First-principles data

Within DFT-PBEsol, tetragonal AlAg2Ti (space group P4mm, tetragonal) (remark: without LO-TO splitting) is found to have a highest phonon wavenumber at q = 0 (without LO–TO splitting) of 304 1/cm. fluorite-type Al2Pt was studied in DFT-PBE, where its near-Fermi-level density of states (DOS, window half-width ≈ 0.2 eV) equals 0.398 states/eV per atom and its mean magnitude of the group velocity on the Fermi surface equals 9.893 10⁵ m/s. Within WC, trigonal MgGeN2 (space group P3m1, trigonal) (+1.6% biaxial strain in the (0001) plane, other dimensions held) is found to have an energy relative to the unstrained structure of 5.763 meV per atom and an average in-plane normal stress (+ tensile, − compressive) of 5.170 GPa. Within PET-OMAD-S (machine-learned potential), rutile-type SiO2 (+2% uniaxial strain along [100]) is found to have an energy relative to the unstrained structure of 3.152 meV per atom and a uniaxial stress (tension positive) of 6.610 GPa. Within DFT-PBEsol, rhombohedral Ba2NH (space group R-3m, rhombohedral) (-1% biaxial strain in the (0001) plane) is found to have a C33 of 59.73 GPa, a C44 of 19.72 GPa, an energy relative to the unstrained structure of 1.411 meV per atom, an average in-plane normal stress (+ tensile, − compressive) of -0.878 GPa, a Hill-averaged Poisson ratio of 0.264 and a v_L (polycrystal) of 3.587 km s⁻¹. rhombohedral ordered InP0.5As0.5 (space group R-3m, rhombohedral) was studied in DFT-PBEsol (remark: without LO-TO splitting), where its highest phonon wavenumber at q = 0 (without LO–TO splitting) equals 210 1/cm. B1 CsBr was studied in PBE+SOC, where its electron effective mass equals 0.37 m₀. Within MS2, bcc Nb is found to have a B_0 of 187 GPa. Measurements on it find a bulk modulus of 169 GPa (bcc). Within DFT-PBE, tetragonal ScYP2O8 (space group I-4m2, tetragonal) is found to have a hole eff. mass (directional harmonic avg.) of 2.836 m₀, a polycrystalline shear modulus in the Voigt-Reuss-Hill approximation of 65.83 GPa, an E_Hill of 170.3 GPa, a highest zone-center phonon frequency of the computed cell of 1057 1/cm, a ΔH_mix relative to YPO4 (I41/amd) and ScPO4 (I41/amd) of 17.16 meV per atom and a Hill-averaged Poisson ratio of 0.293. wurtzite GaN (space group P63mc) (-0.75% biaxial strain in the (0001) plane) was studied in HSE06@PBE, where its calculated VBM–CBM gap equals 3.2 eV. Experimentally, unstrained GaN (2H, P63mc) has a band gap of 3.44 eV (direct). TaRu3 (space group Pm-3m) was studied in DFT-PBEsol (remark: without LO-TO splitting), where its highest phonon wavenumber at q = 0 (without LO–TO splitting) equals 209 1/cm. Within DFT-PBE, tetragonal NbTiCN (space group P4/mmm, tetragonal) is found to have a near-Fermi-level density of states (DOS, window half-width ≈ 0.2 eV) of 0.377 states/eV per atom and a mean magnitude of the group velocity on the Fermi surface of 7.310 10⁵ m/s.